Simulation summary

SevenNet-l3i5 (machine-learned potential) gives BFO (space group R3c) a volume of 12.9 Å³/atom. As measured, it has a volume of 12.46 Å³/atom (298 K, diffraction). GW (G₀W₀@PBE) predicts that NaCl-type rubidium iodide has a calculated direct band gap of 6.031 eV. Experimentally, RbI (Fm-3m) has a band gap of 6.1 eV (rocksalt).